ZnSiO3 (zinc metasilicate) (Imm2, #44), (100) biaxial strain, ε = -2.4% by MACE-MPA-0 (machine-learned potential) → volume per atom 8.8 Å3/atom; vs experimental value: unstrained ZnSiO3 (C2/c): volume = 11.05 Å³/atom (diffraction)
calcite-type manganese carbonate by MACE-MPA-0 (machine-learned potential) → lowest zone-center optical phonon frequency (negative if imaginary) 140.9 cm⁻¹
B-lanthana by MACE-MPA-0 (machine-learned potential) → relative total energy (Ia-3 phase taken as zero) 32.07 meV/atom
Mg2PBr (R3m, #160), lattice parameters set to Mg2AsBr values by r²SCAN+rVV10 → calculated energy gap 0.75 eV
wurtzite CdS (P63mc) by PBE → calculated minimum vertical band gap 1.100 eV; vs experimental value: band gap = 2.4 eV (295 K)
Ba2FeNbO6 (P4/mmm), +1.6% biaxial strain in the (110) plane, other dimensions held by LAK → net magnetization 0.49 Bohr magnetons per atom
Al2GaIn2P5 (R3m, #160) by r²SCAN (remark: doubtful: it includes the strain energy of another functional's geometry) → enthalpy of formation -0.52 eV per atom
ordered Ta0.25Nb0.75P (C2, #5) by PET-OMAD-S (machine-learned potential) → volume per atom 15.5 Å3/atom
W3Se5S, two-dimensional crystal, strained +2% along both in-plane axes by PET-OMat-S (machine-learned potential) → elastic strain energy 10.81 meV/atom, mean in-plane 2D stress (positive = tensile) 2.657 N/m
Ni4YBa2O8 (Cmmm, #65) by MACE-MPA-0 (machine-learned potential) → K0 106 GPa
ordered Ge0.25Si0.75 (R3m, #160), at a pressure of 3 GPa by B3PW91 → calculated minimum vertical band gap 2.377 eV
Sb2STe2, two-dimensional crystal by PBEsol (remark: doubtful) → EA 4.05 eV
ordered Si0.5Ge0.25Sn0.25 (P3m1, #156), (0001) biaxial strain, ε = -3% by PBEsol → volume per atom 22.7 Å3/atom
SnHf3O8 (Cmmm, #65) by r²SCAN → calculated energy gap 2.74 eV
ilmenite-type manganese metagermanate by rev-vdW-DF2+U → harmonic average of the effective mass of holes over crystal directions 1.837 m₀, largest on-site spin moment 4.632 μ_B; vs experimental value: ordered moment = 4.6 μB (for Mn, at 4.2 K, by neutron diffraction, on a powder)
GeSnO3 (Amm2, #38) by PBE → calculated minimum vertical band gap 2.127 eV
SnCdO2 (P-6m2, #187) by rVV10 → volume per atom 17.9 Å3/atom
NiAs-type AlAs (P63/mmc) by GFN1-xTB (tight binding) (remark: doubtful: it relaxed to a cell whose proportions differ from the given one's by over 8%) → ΔE relative to the WZ phase -42.81 meV/atom
ordered W0.5Mo0.5N (P-3m1, #164), (0001) biaxial strain, ε = +3% by r²SCAN → average DOS within approximately ±0.2 eV of the Fermi level 0.444 states/eV per atom, Fermi-surface average of vF 7.042 10⁵ m/s
Ga2B2N3As (Pmm2, #25), at a pressure of 8 GPa by rev-vdW-DF2 → calculated energy gap 0.75 eV
Ti3Zr2Ba2O12 (R-3, #148), +3% uniaxial strain parallel to [11-20] by PBEsol (remark: doubtful) → harmonic average of the effective mass of holes over crystal directions 2.027 m₀
GaCu2ScO4 (P312, #149) by HSE06 → calculated energy gap 3.08 eV
CrB-type zirconium monosilicide, (010) biaxial strain, ε = -2.25% by MACE-MPA-0 (machine-learned potential) → volume per atom 17.0 Å3/atom; vs experimental value: unstrained ZrSi (Cmcm): volume = 17.49 Å³/atom (diffraction)
V2AgYO6 (Pmn2_1, #31) by PBE+U → volume per atom 11.3 Å3/atom